Q: What does WC give for CaCu5-type LaNi5 [P6/mmm] (+0.8% biaxial strain in the (0001) plane)?
A: The density of states N(E) averaged over approximately EF ± 0.2 eV is 1.083 states/eV per atom, the spin polarisation near the Fermi level is -17.05 % and the highest spin moment of any atom is 0.275 μ_B.

Task: estimate the r2SCAN result for Pb3HfZr2Se9 [P3m1].
Answer: ΔHf -1.0 eV per atom

Task: estimate the LDA result for Cu5Pt [C2/m, #12] (-0.5% uniaxial strain along [001]).
Answer: density of states N(E) averaged over approximately EF ± 0.2 eV 0.321 states/eV per atom

Q: What does PBE+D3(BJ) give for AsSb3Se3Te3 [R3m, #160]?
A: The density ρ is 6.399 g cm⁻³, the mean nearest-neighbour distance is 2.885 angstrom, the unit-cell parameter a is 4.088 angstrom, the unit-cell parameter c is 57.02 angstrom and the mean As-site bond distance (CN = 6) is 2.771 angstrom.

Q: What does PBE+D3 give for zinc-blende gallium phosphide [F-43m, #216]?
A: The hole effective mass (harmonic mean over directions) is 0.206 m0.
When GaP (F-43m) is measured, the hole mass is 0.5 m_e (298 K).

Q: What does PBE+D3(BJ) give for Sn2MgCa2Sr [Pmn2_1, #31] (remark: doubtful: it includes the strain energy of another functional's geometry)?
A: The ΔHf is -0.5 eV per atom.

Task: estimate the PBE result for Pd4Ni3Cu6Ga [R3].
Answer: mean atomic volume 13 Å3/atom

Task: estimate the r2SCAN result for Co [Fm-3m].
Answer: bulk elastic modulus 210 GPa
Experiment gives Co (Fm-3m) a bulk modulus of 182 GPa (300 K).

Q: What does LDA give for ordered Ge0.625Si0.375 [R3m, #160] (+1.5% uniaxial strain along [0001])?
A: The electron effective mass is 0.16 m0.

Task: estimate the PBEsol result for Zn2GeSiN4 [P21] (-1.5% biaxial strain in the (001) plane).
Answer: mean atomic volume 11 Å3/atom

Task: estimate the PET-OMat-S (machine-learned potential) result for Sn4CuPd3 [P-3m1, #164] (on the lattice of Au3CuSn4).
Answer: frequency of the lowest Γ-point optical mode (negative values denote imaginary frequencies) 36.94 1/cm

Task: estimate the PBE result for NbTiZr2C2Si2 [Pmm2, #25] (-0.8% biaxial strain in the (010) plane).
Answer: density of states N(E) averaged over approximately EF ± 0.2 eV 0.487 states/eV per atom